Calculated properties

| Crystal | Symmetry | System | Method | Result | lab value |
|---|---|---|---|---|---|
| Hg3Te2I2 | C2, #5 | - | r2SCAN+rVV10 | formation enthalpy -0.3 eV per atom | - |
| Y2AlSi3 | P6/mmm | - | DFT (PBEsol) | total magnetic moment per atom 0.0 μB per atom | - |
| Li2PtP | R-3m, #166 | - | DFT (r2SCAN) | phonon-limited resistivity along the most conductive direction at 300 K 13.38 μΩ-cm; resistivity anisotropy ρ_max/ρ_min 32.39; ρph(77 K) from Ziman's formula with r2SCAN 3.32 μΩ-cm; phonon-limited temperature coefficient of resistivity α (r2SCAN, 300 K) 0.37 % per K; Drude momentum relaxation time at T = 300 K calculated with r²SCAN 7.2 fs; ħω_p (r²SCAN) 5.88 eV | - |
| Nb3SeBr7 | P3m1, #156 | - | hybrid DFT (HSE06) | calculated band gap 1.6 eV | - |
| RbCaSb | P4/nmm, #129 | - | a calculation of effective masses (r2SCAN on HSE06's structure, without spin-orbit coupling) | hole effective mass in the lightest direction 2.15 m_0; maximum eigenvalue of the hole effective-mass tensor 31.09 m_0; splitting between the top two valence bands at the VBM 0.25 eV; smallest vertical gap to the next band up among states near the conduction band edge 0.00 eV; minimum VB1–VB2 splitting over states near the VBM 0.02 eV; mean m* of the heavier charge carrier (r²SCAN) 3.12 m_0 | - |
| Na3SrB5O10 | P-1, #2 | - | r2SCAN+rVV10 | atomic volume 11 Å^3/atom | volume 11.83 Å³/atom (293 K, diffraction) |
| BaMg2Ge2O7 | Cmcm, #63 | - | DFT (r2SCAN) | total magnetic moment per atom 0.0 μB per atom | - |
| Na2TiNiH6 | P4/mmm, #123 | wavelength: 1064, thickness: 10 | PBEsol, from the optical spectrum | free-carrier plasma frequency ωp 3.90 eV | - |
| NbPdZn2 | Fm-3m, #225 | compare: mixture | DFT (PBEsol) | volume calculated with the PBEsol functional 14.60 Å^3/atom; formation energy calculated with the PBEsol functional -0.137 eV per atom; largest atomic magnetic moment calculated with the PBEsol functional 0.00 μ_B | - |
| MgRhH | I4/mmm | - | DFT (r2SCAN) | total magnetic moment per atom 0.0 μB per atom | - |
| SrTe2Br | Cmcm, #63 | - | r2SCAN+rVV10 | atomic volume 32 Å^3/atom | - |
| CaLa2GeCl4 | P-3m1 | - | r2SCAN+rVV10 | total magnetic moment per atom 0.0 μB per atom | - |